Simulation summary

At the HSE06 hybrid DFT level, CdZn2HgSe3Te (space group Cm) shows a volume of 27 Å³/atom.
At the r2SCAN meta-GGA level, Sn7Si5 (space group Cm) shows a volume of 31 Å³/atom.
At the PET-OMat-S (machine-learned potential) level, Ba2MgCd (space group P4/mmm) shows a volume of 40 Å³/atom.
At the DFT (PBEsol) level, KRh2P2 (space group I4/mmm) shows a volume of 19 Å³/atom. In experiments on it, the volume is 19.59 Å³/atom (diffraction).
According to PET-OMat-S (machine-learned potential), Pd2Au3Sn2 (space group C2/m) has a volume of 19 Å³/atom.
According to SG4, Ca2CdHgGe2 (space group P-4m2) has a volume of 23 Å³/atom.
At the r2SCAN meta-GGA level, BaMgLaBiO5 (space group Imm2) shows a volume of 15 Å³/atom.
According to r2SCAN meta-GGA, MgFe6Ge4 (space group R-3m) (remark: doubtful) has a volume of 14 Å³/atom.